First-principles data

Crystal	Symmetry	System	Method	Remark	Result	experiment
Ta2Ru2IrCo3	C2/m	-	DFT-PBEsol	-	electrical resistivity at 300 K 18.8 uOhm cm	-
Ag2Cu	P6_3/mmc	-	PET-OMAD-S (machine-learned potential)	-	cell volume per atom 15.0 Å³/atom	-
Be2HgZnS4	P3m1	-	MGGAC	-	conduction-band effective mass 0.38 m_e	-
ZrNi6Al	P4/mmm	biaxial ε∥ = -1.5%, (110) plane	EAM (force field)	-	cell volume per atom 12.3 Å³/atom	-
W2MoS5Te	Cm	-	LAK	doubtful: it includes the strain energy of another functional's geometry	E_form -0.74 eV per atom	-
CaLaAuGa	F-43m	-	DFT-PBEsol	-	E_form -0.64 eV per atom	-
Bi4SOSe2Cl4	Cm	+4.5% uniaxial strain along [001]	DFT (LDA)	-	strain energy 4.353 meV per atom; longitudinal stress in uniaxial tension (+) or compression (−) 1.256 GPa	-
ScLuO3	P-6m2	-	DFT (LDA)	doubtful: it includes the strain energy of another functional's geometry	E_form -3.72 eV per atom	-
NiCu4Sn	F-43m	constrained to the AuCu4Sn lattice	AM05+SOC	-	calculated energy band gap 0.00 eV	-
InGeS3	C2/m	-	DFT (LDA)	-	cell volume per atom 21.4 Å³/atom	-
WV3N4	Pmm2	-	DFT (LDA)	doubtful: it includes the strain energy of another functional's geometry	E_form -1.63 eV per atom	-
ScHfZnSn	P4mm	-	hybrid DFT (HSE06)	doubtful: it includes the strain energy of another functional's geometry	E_form -0.27 eV per atom	-
TiRh4Zn2Ga	P4/mmm	-	PBEsol+DMFT	-	calculated energy band gap 0.00 eV	-
Ti3GaC	Cmcm	-0.8% strain applied along the [001] axis	DFT (r2SCAN)	-	a 3.138 Å; unit-cell edge length b 10.70 Å; lattice parameter c 8.334 Å; density 5.351 g/cc; mean nearest-neighbour distance 2.228 Å; min. Ti–1NN distance 2.107 Å	-
AgAsO3	C2/m	-	HISS	-	calculated energy band gap 3.03 eV	-
rhombohedral WS2	-	at p = 2 GPa	PET-OMat-S+D3(BJ) (machine-learned potential)	-	average lattice thermal conductivity at 300 K 126.7 W/mK; in-plane (⊥ c) lattice thermal conductivity at 300 K 187.6 W/mK; κL along the c axis at 300 K 5.058 W/mK; κl,avg (300 K, no isotope scattering) 177.2 W/mK	WS2 (P63/mmc) at ambient pressure: thermal conductivity = 53 W/(m K) (bilayer), thermal conductivity = 124 W/(m K) (in the basal plane, 295 K), thermal conductivity = 2.9 W/(m K) (along c, 295 K, frequency-domain thermoreflectance)
ScInSb2Te6	R3m	-	rSCAN	-	calculated energy band gap 0.00 eV	-
Al5P4As	I-4	at 1 GPa	PET-OMat-S (machine-learned potential)	-	average lattice thermal conductivity at 300 K 40.10 W/mK; in-plane (⊥ c) lattice thermal conductivity at 300 K 40.51 W/mK; κL along the c axis at 300 K 39.28 W/mK; κl,avg (300 K, no isotope scattering) 40.10 W/mK	-
ordered NiSn1.25Ge0.75	P-43m	+0.8% strain applied along the [001] axis	DFT-PBEsol	doubtful	electronic density of states near the Fermi level (within about 0.4 eV) 0.380 states/eV per atom	-
NbMoPt6Zn4	I4/mmm	-	DFT-PBEsol	-	cell volume per atom 14.5 Å³/atom	-
CsCdHgGaSe4	C2	-	DFT (r2SCAN)	-	ε∞ (isotropic average) 5.491; polarization-averaged long-wavelength refractive index 2.343	-
ScAgAlSn	Pmmm	-	LAK	-	E_form -0.23 eV per atom	-
ordered Mg0.4Zn0.6Se	R3m	-	DFT-PBEsol	-	static dielectric constant 9.1	-
Hg2GeTe4	I-4	-	hybrid DFT (HSE06)	-	cell volume per atom 33.5 Å³/atom	-